Calculated properties

AgPS (space group Pnma), -2.4% biaxial strain in the (001) plane
functional: DFT (r2SCAN)
remark: without LO-TO splitting
top zone-centre optical mode: 525 cm^-1

FeTaO$_{4}$ (space group I-4m2, no. 119), (001)-plane biaxial strain: -2.4%
functional: r2SCAN0
max. atomic spin moment m$_{s}$: 4.243 μB
lab value: unstrained FeTaO4 (P42/mnm): ordered moment 2.96 μB (for Fe, 77 K)

Ti$_{3}$N (space group Cmmm, no. 65), same cell size and shape as Ti$_{3}$O
functional: DFT (PBEsol)
calculated E$_{g}$: 0.00 eV

SiC (space group Cmmm, no. 65), pressure: 3 GPa
functional: PET-MAD-S 1.6+D3(BJ) (machine-learned potential)
average volume per atom: 13.8 Å³ per atom
lab value: SiC (R3m) at ambient pressure: volume 10.34 Å³/atom (diffraction)

WC-type ZrS (space group P-6m2, no. 187), (10-10)-plane biaxial strain: +1%
functional: PET-OMAD-S (machine-learned potential)
average volume per atom: 17.5 Å³ per atom
lab value: unstrained ZrS (P4/nmm): volume 19.88 Å³/atom (diffraction)

BaCa3Zn2 (space group P4mm), on the lattice of BaSr3Zn2
functional: DFT (r2SCAN)
remark: doubtful
DOS near E$_{F}$ (about ±0.2 eV): 0.947 states/eV per atom

Nb2C (space group P-3m1)
functional: PBEsol+DMFT
largest long-lived d-shell local moment in the paramagnetic state: 0.000 μB
instantaneous d-shell moment (maximum over sites): 1.682 μB
quasiparticle mass enhancement factor m*/m$_{b}$: 1.079

Sc$_{2}$InYN$_{4}$ (space group R-3m, no. 166)
functional: DFT (r2SCAN)
average volume per atom: 12.6 Å³ per atom

CoCu2 (space group P-62m)
functional: PET-OMat-S (machine-learned potential)
average volume per atom: 11.6 Å³ per atom

Na$_{3}$ReO$_{4}$ (space group I-42m, no. 121)
functional: DFT-LDA
total (electronic + ionic) dielectric constant: 8.4

Ba$_{2}$TlIO$_{6}$ (space group R-3, no. 148)
functional: r2SCAN+D3(BJ)
conduction-band effective mass: 0.60 m_e

La2PtSe (space group P4/mmm)
functional: MACE-MPA-0 (machine-learned potential)
Voigt–Reuss–Hill shear modulus: 24.58 GPa
polycrystalline Young's modulus (Hill): 65.53 GPa
C11: 96.11 GPa
C12: 64.21 GPa
C13: 40.23 GPa
C33: 107.8 GPa

LaCuSnS$_{3}$ (space group P2$_{1}$/m, no. 11)
functional: DFT (PBEsol)
remark: without LO-TO splitting
top zone-centre optical mode: 289 cm^-1

Ga2SeS (space group P3m1)
functional: MACE-MPA-0+D3(BJ) (machine-learned potential)
minimum optical phonon frequency ω$_{min}$ at the Γ point (imaginary modes negative): 22.98 cm^-1

BeCdSnSiP4 (space group I-4)
functional: PET-OMat-S (machine-learned potential)
average volume per atom: 21.1 Å³ per atom

Au2CaSiSe2Te2 (space group C2)
functional: DFT (PBEsol)
remark: doubtful: the cell's symmetry or starting geometry may have kept it from a lower structure
formation energy: -0.47 eV atom⁻¹